monoclinic AuAlS2 (C2/c) | PET-MAD-S 1.6 (machine-learned potential) | V/N: 19.0 A^3/atom
rhombohedral NbWPtAl3 (R3m) | vdW-DF3-opt2 | V/N: 15.1 A^3/atom
rhombohedral ordered Hf0.75Ti0.25S2 (R-3m) | DFT (r2SCAN) | V/N: 22.2 A^3/atom
orthorhombic CsBF4 (Pnma) | hybrid DFT (HSE06) | V/N: 18.7 A^3/atom [lab value: volume 18.14 Å³/atom (diffraction)]
monoclinic SnIn2Te4 (C2/m) | rev-vdW-DF2 | V/N: 31.6 A^3/atom
monoclinic SrPbTi6O14 (Pm) | DFT-PBEsol | V/N: 12.1 A^3/atom
monoclinic RbCrCl3 (C2/c) | DFT-PBEsol (remark: not the ground state) | V/N: 26.1 A^3/atom
La5CoAu2 (Pbam) | DFT-PBEsol | V/N: 27.6 A^3/atom
tetragonal MoGaO4 (I4_1md) | DFT (r2SCAN) | V/N: 10.6 A^3/atom
triclinic Si6CSn4Ge (P1) | DFT-PBEsol | V/N: 22.2 A^3/atom
cubic RhAsS (P2_13) | DFT-PBEsol | V/N: 15.9 A^3/atom
tetragonal TaTiNb4Ge4 (P4/m) | DFT-PBEsol | V/N: 16.2 A^3/atom
MgLa2SiO6 (I4/m) | DFT-PBEsol | V/N: 10.9 A^3/atom
tetragonal Hf4ZrCu (P4/mmm) | DFT (r2SCAN) | V/N: 20.6 A^3/atom
tetragonal Pb3Sn2SSe4 (I4/mmm) | DFT-PBEsol | V/N: 27.0 A^3/atom
Hf2NbZr3GeSi2 (Amm2) | DFT-PBEsol | V/N: 18.7 A^3/atom
tetragonal Cu2PtNiAl4 (P4/mmm) | DFT-PBEsol | V/N: 12.9 A^3/atom
tetragonal CaMgGa2Al (I-4m2) | DFT (r2SCAN) | V/N: 20.9 A^3/atom
Al3Ga3S6TeSe2 (Cm) | DFT (r2SCAN) | V/N: 23.6 A^3/atom
SrRhO6At (P312) | DFT (r2SCAN) | V/N: 14.8 A^3/atom
scheelite-type CaWO4 | DFT (r2SCAN) | V/N: 13.1 A^3/atom [lab value: volume 13.03 Å³/atom (diffraction)]
trigonal Ag2RhBr6 (P-31m) | r2SCAN+D3(BJ) | V/N: 26.6 A^3/atom
tetragonal Ba2Sr2SO3 (I4/mmm) | DFT (r2SCAN) | V/N: 22.8 A^3/atom
monoclinic VCo2Ni3 (Cm) | SevenNet-0 (machine-learned potential) | V/N: 10.9 A^3/atom
MnNi2Al3 (P4/mmm) | DFT-PBEsol | V/N: 12.0 A^3/atom
tetragonal BaZrO3 (I4/mcm) | DFT-PBEsol | V/N: 14.6 A^3/atom [lab value: BaZrO3 (Pm-3m): volume 14.73 Å³/atom (diffraction)]
orthorhombic Zr2Cu3Al (Fmmm) | DFT (r2SCAN) | V/N: 15.8 A^3/atom
cubic MoCrMnAl (F-43m) | DFT (r2SCAN) (remark: doubtful) | V/N: 13.1 A^3/atom
tetragonal Ag3AsS4 (I-42m) | PET-OMat-S+D3(BJ) (machine-learned potential) | V/N: 22.2 A^3/atom [lab value: Ag3AsS4 (Pmn21): volume 22.33 Å³/atom (diffraction)]
AgGe2As3 (Cc) | DFT-PBEsol | V/N: 23.6 A^3/atom
SrPd2In (P63/mmc) | PET-OMat-S (machine-learned potential) | V/N: 24.2 A^3/atom
rhombohedral Ba3SiGe2O9 (R-3m) | rigid-ion Morse (force field) | V/N: 12.9 A^3/atom